- MnAlO2Cl2 (Pmm2, no. 25): rVV10 net spin moment 0.7 Bohr magnetons per atom
- MnVO4 (P2_1/c, no. 14): MACE-MPA-0 (machine-learned potential) G_VRH 56.43 GPa, polycrystalline Young's modulus (Hill) 149.2 GPa
- rhombohedral Sb (R-3m), (0001) surface, 7.4 Å film: WC (remark: doubtful: it includes the strain energy of another functional's geometry) surface energy per unit area 0.3 J/m2
- alpha-NaFeO2-type sodium indate (R-3m, no. 166), neutral interstitial O, +2.4% biaxial epitaxial strain on (0001) (ordered-phase indexing), 28-atom simulation cell, elemental phases as reference: MACE-MPA-0 (machine-learned potential) defect formation enthalpy ΔHf 1.0 eV
- aluminium, (110)-oriented slab, approximately 7 Å thick, with In on the outermost Al sites: GGA-PBEsol workfunction 4.0 eV
- Si3GeSn2 (P3m1, no. 156), P substitutional on Sn (next to 4 Si), dopant: P, 25%: TPSS (remark: doubtful) density of electronic states g(E) within roughly 0.4 eV on either side of the Fermi level 0.151 states/eV per atom
- orthorhombic PtSi (Pnma), (001) surface, 8.9 Å film: GGA-PBEsol workfunction 4.9 eV [experiment: PtSi (Pnma): work function 5.4 eV (approximate mid-value of reported values)]
- In2Al3GaN6 (P1, no. 1): GGA-PBE me* 0.22 m_0
- NaBeAs (P63/mmc), (11-20) surface, 9.6 Å film: SCAN ionisation energy 4.8 eV
- ordered InP0.5As0.5 (P-4m2, no. 115), neutral As-on-P antisite, 32-atom supercell: GGA-PBEsol mean outward relaxation of the nearest neighbours around the defect 0.065 Å, displacement d_max of the most displaced host atom 0.065 Å
- dilithium selenide (Immm, no. 71), Zn substitutional on Li, doped with 12.5% zinc and biaxially strained by +0.5% in the (110) plane: B3LYP (remark: doubtful) calculated largest energy gap near the Fermi level 2.526 eV, total spin moment ms of the cell 0.000 μB, max. atomic spin moment ms 0.000 μB
- Y3SiN4Br (P-43m, no. 215), Sc substitutional on Y, 1 of 12 replaced: MACE-MPA-0 (machine-learned potential) substitution energy E_sub 0.4 eV
- LaY3Al4O12 (Im-3m, no. 229): GGA-PBEsol (remark: doubtful: the cell and its end members may not have kept one structure) LaAlO3–YAlO3 mixing energy (Pm-3m endmembers as reference) 2.803 meV per atom
- MoW2O9 (Cmmm, no. 65): GGA-PBEsol (remark: doubtful: the cell and its end members may not have kept one structure) WO3–MoO3 mixing energy (P6/mmm endmembers as reference) 1.030 meV per atom
- CaNiZnP2 (I-4m2, no. 119), neutral interstitial H atom, 25-atom supercell: r²SCAN density of electronic states g(E) within roughly 0.4 eV on either side of the Fermi level 0.407 states/eV per atom
- ScAgGe (P31m), neutral Ag-on-Ge antisite (next to 3 Ag and 6 Sc), 27-atom cell: GGA-PBEsol density of electronic states g(E) within roughly 0.4 eV on either side of the Fermi level 0.407 states/eV per atom
- MnPtS4, sheet: WC max. atomic spin moment ms 2.923 μB
- ordered Sc0.8In0.2N (R-3m, no. 166), neutral N vacancy (site 1 of 3), 30-atom supercell, referenced to the pure elements: GGA-PBEsol defect formation enthalpy ΔHf 3.6 eV
- CaI2 (Pnnm), (001) surface, 13.7 Å film: LDA ionisation energy 6.3 eV
- (010)-oriented ordered GeS0.5Se0.5 surface (Cm, no. 8), 9.6 Å slab: LDA calculated electronic band gap 0.6 eV [experiment: bulk GeS0.5Se0.5 (alloy, Pnma): band gap 1.28 eV (optical absorption)]
- (110)-oriented beta-LiAg surface (Pm-3m, no. 221), 13.4 Å slab: GGA-PBE (remark: doubtful) density of electronic states g(E) within roughly 0.2 eV on either side of the Fermi level 0.320 states/eV per atom
- (001)-oriented TaNb2 surface (Fmmm, no. 69), 21.1 Å slab: GGA-PBE workfunction 4.5 eV
- (11-20)-oriented Al2GaP2As surface (P3m1, no. 156), 3.9 Å slab: GGA-PBE ionisation energy 5.7 eV
- SnGe2C3 (Imm2), (010) surface, 20.0 Å film, hydrogen-capped: MACE-MPA-0 (machine-learned potential) surface formation energy with respect to the bulk and H2 molecules -0.645 J/m2
- MgPbHfTiO6 (R3m, no. 160): GGA-PBE highest Γ-point phonon frequency of the simulation cell 815.0 1/cm, direction-averaged hole mass mh (harmonic mean) 1.709 m_0
- Ta3Nb3PN5 (C2, no. 5): LDA enthalpy of formation -1.5 eV/atom
- WMo3S2Se6 (Cm, no. 8), neutral Mo vacancy (site 3 of 3), 24-atom supercell, referenced to the pure elements: optB88-vdW (remark: doubtful: it includes the strain energy of another functional's geometry) defect formation enthalpy ΔHf 4.7 eV
- Ag3AuS2 (R32), (0001) surface, 8.2 Å film: LDA E_vac − E_CBM 5.2 eV
- (100)-oriented Rb4PCl surface (Pmn2_1, no. 31), 8.0 Å slab: GGA-PBE E_vac − E_CBM 0.8 eV
- PdNb2S6 (C2/m, no. 12), two-dimensional crystal, 1-layer: r2SCAN+D3(BJ) density of electronic states g(E) within roughly 0.2 eV on either side of the Fermi level 0.151 states/eV per atom
- Zr4CN (Cmmm, no. 65), neutral C vacancy, 24-atom supercell, referenced to the pure elements: GGA-PBEsol defect formation enthalpy ΔHf 2.4 eV
- monoclinic InSe (C2/m), sheet, 1 layer: PBE+D3(BJ) direction-averaged hole mass mh (harmonic mean) 0.703 m_0